(NH4)2Co(H2P2O7)2·2H2O (P-1): calculated and measured properties

### Volume
| source | value | notes |
|---|---|---|
| r2SCAN+U+rVV10 | 9.11 Å³/atom | calculated |
| experiment | 9.77 Å³/atom | 301 K, diffraction |